At the HSE12s level, the (100) surface of BaPtGa (P4/nmm) (11.6 Å film) shows a theoretical energy gap of 0.0 eV.

According to DFT-HSE06, a (100)-cut slab of SrScSn (approximately 7 Å thick, indexed in the ordered unit cell, with Mn on the outermost Sc sites) has a theoretical energy gap of 0.0 eV.

At the HISS level, the K₂CN₂(100) surface (C2/m) (film 8.1 angstroms in thickness) shows a theoretical energy gap of 3.2 eV.

According to DFT-HSE06, the BaTiV₂O₈(101̄0) surface (P3̄m1) (film 9.5 angstroms in thickness) has a theoretical energy gap of 4.2 eV.

At the DFT-r2SCAN level, a (100)-cut slab of BaAuSn (thickness t ≈ 10 Å (ordered-cell indices)) shows a theoretical energy gap of 0.0 eV.

According to DFT-HSE06, a (11-20) film of SrAl (about 9 Å thick, with In for the outermost Al) has a theoretical energy gap of 0.0 eV.

At the DFT (LDA) level, TlAsS₂ (P1̄) shows a theoretical energy gap of 0.8 eV. When TlAsS2 (lorandite, P21/c) is measured, the band gap is 2.25 eV (single crystal, polarized optical spectroscopy).

At the DFT-HSE06 level, a (100)-cut slab of V₃Rh₇ (thickness ≈ 13 Å, indexed as {110} in the underlying cubic cell) shows a theoretical energy gap of 0.0 eV.

According to HISS, the NbFeIrAl(110) surface (F4̄3m) (film 8.6 angstroms in thickness) has a theoretical energy gap of 0.0 eV.

According to HISS, HfTiSnS6 (Cm) has a theoretical energy gap of 1.7 eV.

According to HSEsol, the Ti₂Al₃(110) surface (P4/m) (film 8.9 angstroms in thickness) has a theoretical energy gap of 0.0 eV.

At the DFT-r2SCAN level, the (10-10) surface of MgYNi2Si2 (P-3m1) (17.4 Å film) shows a theoretical energy gap of 0.0 eV.

According to DFT-PBEsol, Cu₂ZrS₃ (Cm) has a theoretical energy gap of 0.3 eV.

According to HISS, a (100)-cut slab of CaIrP (approximately 8 Å thick, indexed in the ordered unit cell, with Ba on the outermost Ca sites) has a theoretical energy gap of 0.0 eV.

According to N12-SX, Cd2SeTe (I-42d) has a theoretical energy gap of 1.4 eV.

According to DFT-PBEsol, the RuRhCoAl₃(112̄0) surface (P3m1) (film 4.1 angstroms in thickness) has a theoretical energy gap of 0.0 eV.

According to DFT (LDA), the Pb₂Sn₂S₃Se(101̄0) surface (R3̄m) (film 6.0 angstroms in thickness) has a theoretical energy gap of 0.0 eV.

According to r²SCAN+SOC, the CaZn₂GaAl(100) surface (I4̄m2) (film 4.1 angstroms in thickness) has a theoretical energy gap of 0.0 eV.

At the DFT-r2SCAN level, Ti₂NbRh₂Cu₂Al (Pmm2) shows a theoretical energy gap of 0.0 eV.

According to DFT-HSE06, PdPt3O2Cl4 (C2/m) has a theoretical energy gap of 2.2 eV.

According to DFT-HSE06, MnAu₄Ag (P4/mmm) (remark: not the ground state) has a theoretical energy gap of 0.0 eV.

At the DFT-HSE06 level, MgIrCoAl (F4̄3m) shows a theoretical energy gap of 0.0 eV.

According to TASK, a 2D sheet of Mo₄ReS₈Se₂ (Cm) (1-layer) has a theoretical energy gap of 0.0 eV.

According to HISS+SOC, Nb₂WSiGe (Pmc2₁) has a theoretical energy gap of 0.0 eV.

According to DFT-HSE06, the (11-20) surface of CdAlSbS (R3m) (6.4 Å film) has a theoretical energy gap of 1.7 eV.

According to PBEsol+DMFT, Y₄MnRe₅Ni₂Si₈ (I4̄2m) has a theoretical energy gap of 0.0 eV.

At the QSGW level, Zr₃SnO₈ (P4̄3m) shows a theoretical energy gap of 6.7 eV.

According to DFT-r2SCAN, the HfCuGe₂(100) surface (P4/nmm) (film 9.4 angstroms in thickness) has a theoretical energy gap of 0.0 eV. When bulk HfCuGe2 (P4/nmm) is measured, the band gap is 0 eV (a metal, no gap).

According to r²SCAN+D4, CdHg₃Se₂S₂ (Cmm2) has a theoretical energy gap of 0.0 eV.

According to DFT-PBEsol, the CsHg₂InSe₄(100) surface (I222) (film 13.7 angstroms in thickness) has a theoretical energy gap of 1.6 eV.

According to DFT-HSE06, the KCd₂Zn₂As₃(112̄0) surface (R3̄m) (film 4.2 angstroms in thickness) has a theoretical energy gap of 1.8 eV.

According to DFT-HSE06, CaCuAs (P6̄m2) has a theoretical energy gap of 0.0 eV.